First-principles data

Crystal & Space group & Case & experimental value & Method & Result \\
\hline
Co3NiSi2 & Pmn21 & Pd substituting for Co (site 2 of 3), 1 in 12 & - & DFT-r2SCAN & density of states within about 0.4 eV of the Fermi level 0.478 states/eV per atom; spin polarisation near the Fermi level -26.40 %; net spin moment of the cell 9.165 μB; largest spin moment on one atom 1.152 μB \\
Sc2VRh5B2 & #127 & neutral Vac_Rh center (4-fold site), supercell of 40 atoms & - & DFT (LDA) & density of states within about 0.4 eV of the Fermi level 0.625 states/eV per atom; spin polarisation near the Fermi level 24.94 %; net spin moment of the cell 3.428 μB; largest spin moment on one atom 0.758 μB \\
CsCl-type FeSi & - & - & bulk modulus = 225 GPa (powder, experimental equation of state to 67 GPa) & DFT-PBEsol & bulk modulus 258 GPa \\
Pd13Ni2(100) surface & #2 & 9.3 Å slab & - & DFT-r2SCAN & surface energy 1.77 J/m2 \\
In3GaSe3S & - & Pb_Ga center in a sheet, 1/4 substitution & - & WC & calculated widest gap near the Fermi level 0.795 eV; calculated gap between filled and empty levels 0.000 eV \\
HgAlSCl(11-20) surface & #156 & 5.4 Å slab & - & DFT-PBEsol & ionization potential 6.44 eV \\
MgCu2GeSe4(100) surface & #121 & 14.3 Å slab & - & HISS & electron affinity 5.24 eV \\
BaAu2Al3(110) surface & #12 & 12.5 Å slab & - & DFT-r2SCAN & work function 3.35 eV \\
AcCN2F(010) surface & #11 & 8.2 Å slab & - & DFT-HSE06 & ionization potential 5.46 eV \\
Ti2TaMn & P4/mmm & (110) surface, 8.4 Å film & - & DFT-PBEsol & work function 4.51 eV \\
MgIn2As2(10-10) surface & #194 & 10.5 Å slab & - & HSE12s & work function 5.03 eV \\
CuInSiTe4 & I-4 & Cd substituting for In, 1 in 5 & - & DFT (LDA) & calculated widest gap near the Fermi level 0.856 eV; calculated gap between filled and empty levels 0.000 eV \\